Calculated properties

compound & symmetry & system & experiment & method & remark & result \\
\hline
HgPbF6 & R-3 & - & - & GW (G₀W₀@HSE06) & - & calculated direct gap Eg,dir 4.475 eV \\
Rb2K2AuBr2Cl & P2/m & +1.2% biaxial strain in the (001) plane & - & HSE06 & - & atomic volume 39.7 Å^3/atom \\
Al3BNP3 & Cm & ε_biax = +2% in the (010) plane & - & mBEEF & - & optical absorption threshold at 10 per micron 2.899 eV; R at 589 nm 27.04 %; refractive index n (λ = 589 nm) 3.161; k at 589 nm 0.123; refractive index n (λ = 193 nm) 2.188; k at 193 nm 2.619 \\
RbCrS2 & C2/c & - & - & r2SCAN & - & hole effective mass (harmonic mean over directions) 2.429 m0; largest on-site spin moment 2.415 μB \\
TiMoAs2 & Pmc21 & +2% uniaxial strain along [001] & - & PBEsol & - & atomic volume 16.3 Å^3/atom \\
iron antimonate & I41md & - & - & AM05 & - & magnetic moment per atom 0.00 μB/atom \\
Fe4PdPtB4 & P4/m & alternating spin-up and spin-down (001) planes & - & r²SCAN-L & - & calculated Eg 0.00 eV \\
L10 FePd & P4/mmm & - & ordered moment = 3.01 μB (for Fe, extrapolated from room temperature to 0 K, by neutron diffraction) & PBEsol & - & density of states within about 0.2 eV of the Fermi energy 0.635 states/eV per atom; average Fermi velocity 4.695 10⁵ m/s; spin polarization near EF -57.67 %; largest on-site spin moment 2.869 μB \\
Mg2PbZnTe4 & Pm & ε_[100] = +1%, uniaxial & - & PBEsol & - & median photon energy hν for optical transitions 3.728 eV; strain-induced change in total energy 0.305 meV per atom; σ (uniaxial, tension positive) 0.315 GPa \\
Au4In4TeSe7 & Pm & - & - & r2SCAN & - & hole effective mass (harmonic mean over directions) 0.450 m0 \\
Cs3SF & Pm-3m & - & - & LDA & without LO-TO splitting & maximum zone-center phonon frequency (no LO-TO splitting) 242 cm⁻¹ \\
Ti8In & I4/mmm & - & - & revTPSS & doubtful: it includes the strain energy of another functional's geometry & E_f -0.06 eV per atom \\
cadmium sulphide & R3m & ε_[1-100] = +3%, uniaxial & unstrained CdS (P63mc): density = 4.82 g/cm³ (300 K) & HSE06 & - & unit-cell edge length c 50.52 Å; theoretical density 4.656 g/cm3; ⟨dNN⟩ 2.556 Å; min. S–1NN distance 2.555 Å; distance from sulfur to the furthest atom in its first coordination sphere 2.567 Å; strain averaged over the two transverse directions -1.047 % \\
WHfS2Te2 & P-3m1 & ε_biax = -1% in the (0001) plane & - & r2SCAN & - & density of states within about 0.4 eV of the Fermi energy 0.421 states/eV per atom \\
AlGaO3 & C2/c & - & AlGaO3 (alloy, R-3c): band gap = 6.45 eV (film, XPS energy-loss onset) & HSE06 & - & calculated direct gap Eg,dir 5.115 eV \\
Ta11Cr & Cmmm & pressurized to 4 GPa & - & r2SCAN & - & length of lattice vector a 4.603 Å; b 13.78 Å; unit-cell edge length c 6.523 Å; theoretical density 16.39 g/cm3; ⟨dNN⟩ 2.772 Å; min. Cr–1NN distance 2.727 Å \\
C2F3N & P21/c & at 1.5 GPa & - & optB88-vdW & - & calculated Eg 6.78 eV \\
Cd5HgS3Se3 & P3m1 & - & - & r2SCAN & - & hole effective mass (harmonic mean over directions) 0.268 m0 \\
SrMnGa & P4/nmm & - & - & PBEsol & - & atomic volume 23.4 Å^3/atom \\
Fe5Ge & P-3m1 & nonmagnetic calculation & - & LDA+SOC & - & density of states within about 0.2 eV of the Fermi energy 2.063 states/eV per atom \\
Ru3Ge & Pm-3m & - & - & r2SCAN & - & atomic volume 14.2 Å^3/atom \\
Pd7In & I4/mmm & - & - & vdW-DF-C09 & - & density of states within about 0.2 eV of the Fermi energy 1.275 states/eV per atom \\
MnFe2Zn & P4/mmm & - & - & optB86b-vdW & doubtful: it includes the strain energy of another functional's geometry & E_f 0.15 eV per atom \\
HfZrMoTe6 & P3m1 & - & - & TPSS & doubtful: it includes the strain energy of another functional's geometry & E_f -0.56 eV per atom \\